Task: estimate the DFT-r2SCAN result for a (001)-oriented surface of Cu1 In2 Sb2 (P2$_1$/c) (5.6-Å-thick slab).
Answer: calculated band gap 0.00 eV

Q: What does DFT-PBEsol give for a (010)-oriented surface of Ca6 Ga1 Zn5 (Cmmm) (7.6-Å-thick slab)?
A: The calculated band gap is 0.00 eV.

Task: estimate the DFT-HSE06 result for the (100) surface of Ta2WSi2 (P4/mbm) (13.1 Å film).
Answer: calculated band gap 0.00 eV

Q: What does HISS give for a (11$\bar{2}$0)-oriented surface of copper disulfide (R$\bar{3}$m) (12.7-Å-thick slab)?
A: The calculated band gap is 0.00 eV.
In the lab, bulk CuS2 (Pa-3) shows a band gap of 0 eV (a metal, no gap).

Q: What does DFT-HSE06 give for Hg1 Pb2 Se3 Sn1 Te1 (Pm) (remark: doubtful: the cells may differ in a second way, such as a distortion that only some of them made, so their differences needn't come from the stated change)?
A: The calculated band gap is 0.00 eV.

Q: What does DFT-HSE06 give for Nb5 Rh1 Ta4 (P4/mmm)?
A: The calculated band gap is 0.00 eV.

Q: What does mTASK give for Al2 Se1 Si2 Te1 (P2/m)?
A: The calculated band gap is 2.08 eV.

Q: What does DFT-HSE06 give for Cd1 Hg1 Se2 Sn4 Te4 (C2)?
A: The calculated band gap is 0.00 eV.

Q: What does SCAN+rVV10 give for CrS2 (P-3m1)?
A: The calculated band gap is 0.00 eV.

Task: estimate the PBEsol+D3(BJ) result for a thin film exposing the (010) face of silver aluminium telluride (film thickness ~9 Å, {110}-oriented with respect to the parent cubic axes, Se in place of the outermost Te).
Answer: calculated band gap 1.11 eV

Task: estimate the r²SCAN+rVV10 result for Bi6 S5 Te3 (Cm).
Answer: calculated band gap 0.00 eV

Task: estimate the DFT (LDA) result for Ag1 Au1 S8 Sc2 Sn2 (Imm2).
Answer: calculated band gap 0.00 eV